formula; space group; system; functional; result; lab value
Y₉Sn₄Se₁₀; Cmmm; -; r²SCAN; "width of the spectral range with hyperbolic behavior 0.73 eV; C* (CIE L*C*h) 1; color coordinate L* 57; a* (+ red, − green) 1; color coordinate b* 1; minimum ħω_p over polarizations 0.53 eV"; -
K₂LiVO₄; Pbca; -; r²SCAN; computed minimum direct energy gap 4.44 eV; -
Ta3Te2; I4/mmm; -; r2SCAN+rVV10; "principal plasma energy ratio ħω_p,mid/ħω_p,max 1; total solar absorptance of a smooth, flat surface 49 %; visible light transmittance of a film 10 nm thick 28 %; localized surface plasmon resonance quality factor −ε1/ε2 at 633 nm 0.00; reflectance (633 nm) 49 %; reflectivity difference ΔR between polarisations at λ = 633 nm 12 points"; -
ordered LuI₀.₅Br₂.₅; P4₃22; -; r²SCAN; bulk modulus 7 GPa; -
BaCu₉Zn₄; I4/mcm; -; r²SCAN; "shear modulus 39 GPa; Young's modulus of elasticity 103 GPa"; -
MgTa₂O₄; Pnnm; -; HSE06; computed minimum direct energy gap 2.55 eV; -
Fe₄RhAlSi₄; P4mm; -; r²SCAN; enthalpy of formation -0.38 eV per atom; -
HgCd2; P63/mmc; (11-21) surface; r2SCAN+rVV10; vacuum work function 4.12 eV; -
Be5PtTe6; P42/mmc; -; r²SCAN; net spin moment 0.00 μB/atom; -
Tl₂MgS₄; Fd3̄m; -; r2SCAN+rVV10; bulk modulus 65 GPa; -
Cd₂ZnAs₆; F222; temperature: 900, bands: hse06, carriers: holes, doping: 19; AMSET without the carriers' screening of phonons (r2SCAN's bands fitted to HSE06's, with spin-orbit coupling); "AMSET-predicted Seebeck coefficient α at nh = 10¹⁹ cm⁻³ and T = 900 K 504 μV/K; p-type PF_max (AMSET, 900 K) 27.0 μW/(cm K²); peak thermoelectric power factor (PF) for holes along the most favorable axis calculated with AMSET at 900 K 33.3 μW/(cm K²); thermoelectric power factor (PF) anisotropy ratio, best/worst axis, with hole doping optimized for the best axis (AMSET, T = 900 K) 1.6; maximum p-type thermoelectric figure of merit at 900 K (assumed κL) 1.45"; -
C49 hafnium disilicide; Cmcm; -; r²SCAN; cell volume per atom 16.2 A^3/atom; volume 16.23 Å³/atom (diffraction)
Ca3P2F4; Pmm2; -; r²SCAN; cell volume per atom 16.4 A^3/atom; -
ordered In₁.₇₅Al₀.₂₅O₃; P4₂/nmc; -; r²SCAN; computed band gap 1.64 eV; -
CaScTe2; R-3m; -; r2SCAN, from the Fermi surface; ⟨ħω_p⟩ 3.48 eV; -
Na₂In₂Bi₂Sb₅As; P2₁/m; -; r²SCAN; "mass per unit volume 5.82 g/cm3; energy above the lowest-energy combination of other phases 18 meV atom⁻¹; energy of cohesion 2.50 eV per atom"; -